1. ScAlN2 (space group R-3m), +2% biaxial strain in the (11-20) plane: PW91 (remark: without LO-TO splitting) highest Γ-point phonon frequency 646 cm-1
2. cubic palladium diselenide, -1.5% biaxial strain in the (111) plane: PW91 near-Fermi-level density of states (DOS, window half-width ≈ 0.4 eV) 0.563 states/eV per atom
3. Hf2Ni2Al (space group P4/mbm), +1.6% biaxial strain in the (001) plane: PET-MAD-S 1.6 (machine-learned potential) energy relative to the unstrained structure 5.441 meV atom⁻¹, average in-plane stress (σ$_{xx}$ + σ$_{yy}$)/2 (tensile > 0) 3.459 GPa
4. AlGaP$_{2}$ (space group No. 156): PET-MAD-S 1.6 (machine-learned potential) lowest q = 0 optical phonon frequency ν$_{opt}$ (minus sign if imaginary) 97.24 cm-1
5. MgHgSe$_{2}$ (space group No. 156): PET-MAD-S 1.6 (machine-learned potential) lowest q = 0 optical phonon frequency ν$_{opt}$ (minus sign if imaginary) 40.66 cm-1
6. rutile niobium dioxide: DFT (r2SCAN) (remark: without LO-TO splitting) highest Γ-point phonon frequency 649 cm-1
7. Y3Sc2GaN6 (space group P3m1), on the lattice of Y3Sc2InN6: DFT-PBEsol nearest-neighbor distance averaged over all atoms 2.331 angstrom, ⟨d$_{NN}$⟩ (Ga site, 6-fold coordination) 2.262 angstrom
8. Ge7Sn (space group Cm): PBE+D3 formation energy from the elements 0.03 eV per atom
9. Hf$_{2}$ZrN$_{4}$ (space group No. 160): DFT-PBE (remark: doubtful: it includes the strain energy of another functional's geometry) formation energy from the elements -1.62 eV per atom
10. NbScS$_{2}$Se$_{2}$ (space group No. 156): DFT (LDA) calculated electronic band gap 0.00 eV
11. h-boron nitride (space group No. 194), at 1.5 GPa: DFT-PBEsol calculated lowest direct band-gap energy E$_{dir}$ 3.295 eV; vs experiment: BN (hexagonal layered, P63/mmc): smallest direct gap 6.36 eV (film, 300 K, photocurrent excitation spectroscopy)
12. InGaPSb (space group No. 160): MACE-MPA-0 (machine-learned potential) formation energy from the elements -0.21 eV per atom